Simulation summary

1. Mg3B2O2 (R-3m, #166), (10-17) surface: DFT-r2SCAN work function φ 2.28 eV
2. NbV3C2 (niobium vanadium carbide) (Imma, #74), (010) surface: DFT-r2SCAN work function φ 3.49 eV
3. eta carbide (Fe2C), (111) surface: DFT-r2SCAN work function φ 4.93 eV
4. Zr3Ta2Ga3C (zirconium tantalum gallium carbide) (Cmcm, #63), (011) surface: DFT-r2SCAN work function φ 3.76 eV
5. SnGe8 (tin germanide) (P-3, #147), (2-1-11) surface: r2SCAN+rVV10 work function φ 4.61 eV
6. Er4WN4 (erbium tungsten nitride) (P4/nmm, #129), (111) surface: DFT-r2SCAN work function φ 2.71 eV
7. PdInSn (F-43m), (110) surface: DFT-r2SCAN work function φ 4.48 eV
8. Hf2TaW3 (R-3m), (10-17) surface: DFT-r2SCAN work function φ 3.64 eV
9. NiGe (nickel germanide) (P213, #198), (100) surface, non-spin-polarized: DFT-r2SCAN work function φ 4.60 eV
10. TaFe4Al2 intermetallic (R-3m, #166), (11-20) surface: DFT-r2SCAN work function φ 4.66 eV
11. Ac3O4 (actinium oxide) (P-3m1, #164), (0001) surface: DFT-PBEsol work function φ 3.19 eV
12. cubic NiAs2, (111) surface, non-spin-polarized: DFT (LDA) work function φ 4.93 eV
13. MgTiON (P4/nmm), (001) surface: DFT-r2SCAN work function φ 1.56 eV
14. Ra6Pt2Se (radium platinum selenide) (C2/m, #12), (001) surface: DFT-r2SCAN work function φ 2.60 eV
15. Ca3Pt2 (C2/m), (20-3) surface: DFT-r2SCAN work function φ 2.51 eV
16. HfTi2N3 (C2/c), (101) surface: DFT-r2SCAN work function φ 2.46 eV
17. PdSn2 intermetallic (Cmce, #64), (210) surface: DFT-r2SCAN work function φ 4.39 eV
18. LaMnSi (lanthanum manganese silicide) (Pnma, #62), (101) surface: DFT-r2SCAN work function φ 2.53 eV [measured: LaMnSi (P4/nmm): work function 3.2 eV]
19. CsMo3Se3 (cesium molybdenum selenide) (P63/m, #176), (12-30) surface: r2SCAN+rVV10 work function φ 3.31 eV
20. PrB2C2 (P4/mbm, #127), (001) surface: DFT-r2SCAN work function φ 2.58 eV
21. Ni4Ga3Sn2 intermetallic (I4/mmm, #139), (001) surface, non-spin-polarized: DFT-PBEsol work function φ 4.57 eV
22. Mo2GaB2 (P4/mbm), (201) surface: DFT-r2SCAN work function φ 4.50 eV
23. Cu2SiO3 (P6/mmm), (0001) surface: DFT-r2SCAN work function φ 5.55 eV
24. Sc4Ir7As6 (scandium iridium arsenide) (Im-3m, #229), (211) surface: DFT-r2SCAN work function φ 3.97 eV